DFT results

When Td-WSe2 is calculated with PBE+D3(BJ), the a is 3.289 Å, the cell parameter along the b axis is 5.906 Å and the unit-cell edge length c is 12.62 Å. In experiments on Th (Fm-3m), the volume is 32.86 Å³/atom (diffraction). When Th in Fm-3m is calculated with PBEsol, the average volume per atom is 30.5 Å³/atom. We ran PBEsol on a sheet of 3R-NbS2 in R3m (4 layers) and found that its work function φ is 6.27 eV. We ran r²SCAN on the (11-20) surface of SrGe2 in P-3m1 (4.1 Å film) and found that its γ_surf is 0.67 J/m². We ran PBEsol on the (11-20) face of Sn2CuPt in P-3m1 (6.2 Å thick film) and found that its calculated E_gap is 0.00 eV. Experimentally, HfSiO4 (I41/amd) has a volume of 10.73 Å³/atom (diffraction). We ran PBE on HfSiO4 in P63mc and found that its average volume per atom is 23.8 Å³/atom. We ran PBE on the (11-20) face of CuAl in P-6m2 (8.3 Å thick film) and found that its work function φ is 4.11 eV. When a (001) film of TiC (about 11 Å thick, with V for the outermost Ti) is calculated with PBEsol, the mean distance to the closest neighbouring atom is 2.035 Å, the separation of the outermost nuclei along the surface normal is 8.514 Å and the nearest-neighbour separation between a substitutional atom and the host film is 1.902 Å. When the (11-20) face of ordered Sr0.5Ca0.5O in P-6m2 (6.8 Å thick film) is calculated with PBE, the calculated Eg (direct) is 1.108 eV. When GaAlO3 in R32 is calculated with revPBE, the average volume per atom is 9.6 Å³/atom. When BaIr2P2 in I4/mmm is calculated with PBEsol, the near-Fermi-level density of states (DOS, window half-width ≈ 0.4 eV) is 0.460 states/eV per atom. We ran PBEsol on the (100) face of MoWTa in Fmm2 (4.8 Å thick film) and found that its mean distance to the closest neighbouring atom is 2.526 Å, its film thickness t from the outermost nuclear positions is 2.999 Å and its separation of the closest pair of atoms is 2.475 Å. We ran PBE on the (110) face of Ni2PtFe in Pmmm (4.2 Å thick film) and found that its mean distance to the closest neighbouring atom is 2.471 Å, its film thickness t from the outermost nuclear positions is 2.224 Å and its separation of the closest pair of atoms is 2.437 Å. We ran PET-MAD-S 1.6 (machine-learned potential) on the (11-20) face of SnPbSb2 in R3m (4.1 Å thick film) and found that its γ_surf is 0.20 J/m². We ran PBE+D3(BJ)+SOC on Al6In2Te2Se3S3 in P3m1 and found that its average volume per atom is 25.9 Å³/atom. We ran MACE-MPA-0 (machine-learned potential) on CuPt-ordered Ga0.5In0.5As in R3m and found that its average volume per atom is 26.8 Å³/atom.